First-principles data

According to r2SCAN, Cd$_7$S$_5$SeTe [#160] has a volume per atom of 21.8 Å³ per atom. At the HSE06+D3 level, CIN [#59] shows a volume per atom of 29.0 Å³ per atom. According to PBEsol, HgMg$_2$Se$_5$Zn$_2$ [#119] has a volume per atom of 25.1 Å³ per atom. At the BEEF-vdW level, Na$_3$Te$_4$V [#160] (pressurized to 6 GPa) shows a volume per atom of 25.8 Å³ per atom. At the rSCAN level, ZrSnSe2S2 [P-4] (at 1.5 GPa) shows a volume per atom of 28.4 Å³ per atom. At the PET-OMat-S (machine-learned potential) level, Nb2W3TiC6 [P4mm] shows a volume per atom of 10.8 Å³ per atom. According to EAM (force field), Co$_4$Pt$_7$ [#2] has a volume per atom of 13.5 Å³ per atom. At the SevenNet-l3i5 (machine-learned potential) level, Sr2Pt3AuPb4 [P-4m2] shows a volume per atom of 26.6 Å³ per atom. At the LDA level, HOTl [#2] (remark: doubtful: it relaxed to a cell whose proportions differ from the given one's by over 8%) shows a volume per atom of 15.1 Å³ per atom. According to MACE-MPA-0 (machine-learned potential), La$_3$MgO [#221] has a volume per atom of 26.5 Å³ per atom. According to WC, Mg2RuH6 [Fm-3m] (at 12 GPa) has a volume per atom of 7.0 Å³ per atom. At the PET-OMAD-S (machine-learned potential) level, AuCuS [Cmcm] shows a volume per atom of 17.8 Å³ per atom. At the HSE06+D3 level, C2H10N2O5 [P21212] (+2.4% biaxial strain in the (100) plane) shows a volume per atom of 8.1 Å³ per atom. In experiments on unstrained C2H10N2O5 (P21212), the volume is 8.30 Å³/atom (diffraction). According to r2SCAN, Cd$_4$Se$_2$SnTe$_3$ [#166] has a volume per atom of 26.9 Å³ per atom. According to MACE-MPA-0 (machine-learned potential), Cd$_2$Mg$_2$S$_3$Se [#35] has a volume per atom of 25.7 Å³ per atom. According to PBEsol, PtSn4-type IrSn$_4$ (+1% axial strain in the [001] direction) has a volume per atom of 22.9 Å³ per atom. In the lab, unstrained IrSn4 (I41/acd) shows a volume of 22.66 Å³/atom (diffraction). At the MEAM (force field) level, Cu$_3$Pt$_4$ [#146] (-1.5% axial strain in the [1$\bar{1}$00] direction) shows a volume per atom of 13.8 Å³ per atom. At the PET-OMat-S (machine-learned potential) level, Ag$_3$CoNi$_{12}$ [#123] shows a volume per atom of 12.0 Å³ per atom. At the PET-MAD-S 1.6 (machine-learned potential) level, PSbSr$_2$Zn [#36] (pressurized to 4 GPa) shows a volume per atom of 26.2 Å³ per atom. According to PBEsol, AlMoNiTa [#216] (-0.75% axial strain in the [001] direction) has a volume per atom of 14.4 Å³ per atom. According to r2SCAN, MoS$_4$Sr [#141] (+3% isotropic strain within the (001) plane) has a volume per atom of 30.5 Å³ per atom. According to GFN1-xTB (tight binding), Al$_3$As$_5$Ga$_4$P$_2$ [#160] has a volume per atom of 22.7 Å³ per atom. According to PBEsol, AgI3 [R-3m] (at 1.5 GPa) has a volume per atom of 35.3 Å³ per atom. At the MACE-MPA-0 (machine-learned potential) level, B$_3$NbTa [#38] (+1% axial strain in the [010] direction) shows a volume per atom of 10.2 Å³ per atom.